DFT results

cubic Ta3Sb [Pm-3n] by PET-MAD-S 1.6 (machine-learned potential) (remark: without LO-TO splitting) -> maximum zone-center phonon frequency (no LO-TO splitting) 204 cm^-1
monoclinic CsRb3Tl2Ag2Te4 [Pm], on the lattice of CsRb3Tl2In2Te4 by PBE0-1/3 -> theoretical energy band gap 2.91 eV
cubic ZrRuFeSn [F-43m], +2.4% uniaxial strain along [110], other dimensions held by MACE-MPA-0 (machine-learned potential) (remark: without LO-TO splitting) -> maximum zone-center phonon frequency (no LO-TO splitting) 191 cm^-1
rhombohedral zirconium monoarsenide (ZrAs) [R3m] by PBEsol -> DOS within ~0.2 eV of E_F 0.261 states/eV per atom, mean carrier speed at the Fermi energy 3.375 10⁵ m/s, free-carrier plasma energy averaged over all directions 1.818 eV, Drude ħω_p (ab-plane component) 1.944 eV, Drude plasma energy ħω_p along the c axis 1.537 eV, directionally averaged resistivity–mean free path product 50.15 10⁻¹⁶ Ω m²
monoclinic KAgZn3O4 [Cm] by r2SCAN -> theoretical energy band gap 0.75 eV
orthorhombic RbCN [Pmmn] by PET-OMat-S (machine-learned potential) -> formation energy per atom -0.34 eV/atom; vs lab value: RbCN (Fm-3m): formation enthalpy = -117 kJ/mol (298.15 K)
tetragonal MnFeIr2 [I-4m2] by PET-OMat-S (machine-learned potential) -> formation energy per atom -0.13 eV/atom
diamond (carbon), +1.2% biaxial strain in the (110) plane by MS0 -> volume 5.7 A^3/atom; vs lab value: unstrained C (Fd-3m): volume = 5.67 Å³/atom (diffraction)